r²SCAN+U predicts that K2CdNiF6 (space group Fm-3m) has a volume of 14.7 Å³/atom.
DFT-r2SCAN predicts that CoSn2 (space group Fm-3m) has a volume of 19.3 Å³/atom. Measurements on CoSn2 (I4/mcm) find a volume of 18.42 Å³/atom (diffraction).